Computed values

At the r2SCAN+rVV10 level, As incorporated on the O sublattice in double perovskite MgLa$_{2}$GeO$_{6}$ (1 in 18) (remark: doubtful) shows a total spin moment per cell of 0.125 μB and a maximum spin magnetic moment on a single atom of 0.039 μB.
At the MACE-MPA-0 (machine-learned potential) level, Mn$_{3}$CrFe$_{3}$Co$_{4}$Si$_{5}$ (R3m, No. 160) shows an average volume per atom of 10.8 A^3/atom.
At the MS0 level, Na incorporated on the Pt sublattice in LT-TiPtGe (1 in 8) (remark: doubtful: it includes the strain energy of another functional's geometry) shows a substitution energy of 7.18 eV.
At the SevenNet-l3i5 (machine-learned potential) level, Ag$_{3}$Sn$_{4}$ (C2/m, No. 12) shows an average volume per atom of 24.2 A^3/atom.
According to SevenNet-0 (machine-learned potential), lithium niobate-type MgTiO$_{3}$ has a K$_{0}$ of 151 GPa. In experiments on MgTiO3 (R-3), the bulk modulus is 161 GPa (single crystal, high-pressure single-crystal X-ray diffraction).
At the r2SCAN+rVV10 level, Pt incorporated on the In sublattice (6-fold site) in In$_{3}$Se$_{4}$ (R$\bar{3}$m, No. 166) (1 in 12) shows a unit-cell parameter a of 3.994 Å, a c-axis lattice parameter of 38.46 Å, an average of the 6 shortest interatomic distances from the doping site of 2.707 Å and a volumetric strain based on volume per atom of 0.155 %.
At the PBEsol level, the Sc$_{5}$Sb$_{4}$Te(001) surface (I4/m, No. 87) (5.8 Å film) shows a vacuum work function of 4.07 eV.
According to PBEsol, the CoPd$_{2}$(001) surface (C2/m, No. 12) (17.8 Å film) has an avg. NN distance r$_{NN}$ of 2.511 Å, a slab thickness d between the centres of the outermost atoms of 16.11 Å and a shortest nearest-neighbor distance of 2.451 Å.
At the HSEsol level, Hf$_{3}$Ta$_{2}$NbC$_{6}$ (P3m1, No. 156) shows a D(E) averaged from about 0.4 eV below to about 0.4 eV above E$_{F}$ of 0.201 states/eV per atom.
According to r2SCAN+SOC, CuNi$_{5}$Te$_{8}$ (I$\bar{4}$m2, No. 119) has a D(E) averaged from about 0.4 eV below to about 0.4 eV above E$_{F}$ of 0.595 states/eV per atom.
According to r2SCAN+rVV10, the (100) surface of PbSe2 (I4/mcm) (6.4 Å film) has a surface formation energy of 0.50 J m⁻².
At the r2SCAN+rVV10 level, RuNi (P3m1) shows a formation enthalpy of 0.16 eV per atom.